Simulation summary

* BaAgInSn2 [Imm2, #44]: DFT (PBEsol) ΔHf -0.47 eV per atom
* MoCo3 [Pmmn, #59]: optPBE-vdW ΔHf -0.05 eV per atom; vs experiment: MoCo3 (P63/mmc): formation enthalpy = -21.2 kJ/mol (298 K, solid-electrolyte emf data)
* HfZrPd2 [Pmmm, #47]: r2SCAN meta-GGA ΔHf -0.62 eV per atom
* LaFe2SiP [I4mm, #107]: RPA@r²SCAN ΔHf -0.74 eV per atom
* YAgS2 [C2/m, #12]: r2SCAN meta-GGA ΔHf -1.59 eV per atom
* RhAgCu4 [F-43m]: HSE06 hybrid DFT ΔHf 0.10 eV per atom
* HfWRuC [P-6m2, #187]: WC ΔHf -0.32 eV per atom
* IrPdSi [F-43m]: PET-OMAD-S (machine-learned potential) ΔHf -0.65 eV per atom
* WRhAl [P3112]: DFT (PBEsol) ΔHf -0.25 eV per atom
* Mo3Ru2Cu [P4/mmm]: HSE06 hybrid DFT (remark: doubtful: it includes the strain energy of another functional's geometry) ΔHf 0.20 eV per atom
* CsSrI3 [Cmcm, #63]: DFT-LDA (remark: doubtful: it includes the strain energy of another functional's geometry) ΔHf -1.97 eV per atom
* TiV2S4Se2 [P-3m1]: vdW-DF-cx (remark: doubtful: it includes the strain energy of another functional's geometry) ΔHf -1.21 eV per atom
* Hg4STe3 [P3m1, #156]: PET-OMat-S (machine-learned potential) ΔHf -0.12 eV per atom
* Ce6IrO12 [R-3, #148]: DFT (PBEsol) ΔHf -3.06 eV per atom
* TaAu3 [P6_3/mmc, #194]: PET-OMat-S (machine-learned potential) ΔHf 0.06 eV per atom
* HfNbPtS6 [P3m1, #156]: OFR2 (remark: doubtful: it includes the strain energy of another functional's geometry) ΔHf -1.11 eV per atom
* Sr2IrZn [R3m, #160]: HSE06 hybrid DFT ΔHf -0.30 eV per atom
* CaSb2 [Cmcm]: PET-OMAD-S (machine-learned potential) ΔHf -0.66 eV per atom
* MgZn6Se7 [R3m, #160]: DFT (PBEsol) ΔHf -0.74 eV per atom
* CsRbTeF6 [P3, #143]: r²SCAN+rVV10 (remark: doubtful: it includes the strain energy of another functional's geometry) ΔHf -2.73 eV per atom
* HfTi2Zn3 [P-3m1]: PET-OMat-S (machine-learned potential) ΔHf -0.19 eV per atom
* ZrNi2Zn3 [P6/mmm, #191]: SOGGA ΔHf -0.35 eV per atom
* LaYGeSe [R3m]: r2SCAN meta-GGA ΔHf -1.65 eV per atom
* AuInSn [P2/m, #10]: PET-MAD-S 1.6 (machine-learned potential) ΔHf -0.04 eV per atom
* Pd2AgZn [P4/mmm, #123]: r2SCAN meta-GGA ΔHf -0.39 eV per atom
* Ag2InAlSe4 [I-4, #82]: DFT (PBEsol) ΔHf -0.47 eV per atom
* TaRhIrAl [Pmmm, #47]: DFT (PBEsol) ΔHf -0.60 eV per atom
* Fe2NiPb [F-43m, #216]: vdW-DF ΔHf 0.40 eV per atom
* CaLiAs [I4/mmm, #139]: DFT (PBEsol) ΔHf -0.91 eV per atom
* SnMg3SeTe3 [Pmm2, #25]: r2SCAN meta-GGA ΔHf -0.83 eV per atom
* SrRh2Sn2 [I4/mmm, #139]: TM ΔHf -0.64 eV per atom
* HfTa2N [P4/nmm, #129]: DFT-LDA (remark: doubtful: it includes the strain energy of another functional's geometry) ΔHf -1.03 eV per atom